Simulation summary

rev-vdW-DF2 gives InGa<sub>3</sub>P<sub>4</sub> in P3m1, #156 ((10-10) in-plane biaxial strain of -2%) an electron effective mass m* of 0.17 m_e.
HSE06 gives Y<sub>3</sub>GaO<sub>6</sub> in Cmc2<sub>1</sub>, #36 a theoretical minimum direct band gap of 5.607 eV. As measured, it has a band gap of 5.49 eV (powder, UV-visible absorption).
r2SCAN predicts that Ga<sub>2</sub>Y<sub>3</sub>N<sub>5</sub> in C2/m, #12 has a harmonic average of the effective mass of holes over crystal directions of 0.526 m_e.
PBEsol gives Mg<sub>2</sub>AuAlTe<sub>4</sub> in I-42m, #121 (remark: without LO-TO splitting) a highest optical phonon frequency at Γ of 304 1/cm.
r2SCAN predicts that cubic Ba₂HfNbO₆ in Fm3̄m (biaxial ε∥ = +1%, (111) plane) has a N(E) within ~0.2 eV of E<sub>F</sub> of 0.243 states/eV per atom, a strain energy E<sub>s</sub> of 2.564 meV/atom and an average in-plane stress (tensile positive) of 3.131 GPa.
OFR2 predicts that MgHfNi<sub>4</sub> in F-43m, #216 ((001) in-plane biaxial strain of -1.2%) has a mean atomic volume of 12.7 Å^3/atom.
SCAN predicts that LaCo<sub>2</sub>B<sub>2</sub> in I4/mmm, #139 (lattice fixed to that of LaTi<sub>2</sub>B<sub>2</sub>) has a N(E) within ~0.2 eV of E<sub>F</sub> of 0.851 states/eV per atom.
r2SCAN gives Lu2SiSe in R-3m (on the lattice of Sc2SiSe) a theoretical electronic band gap of 0.00 eV.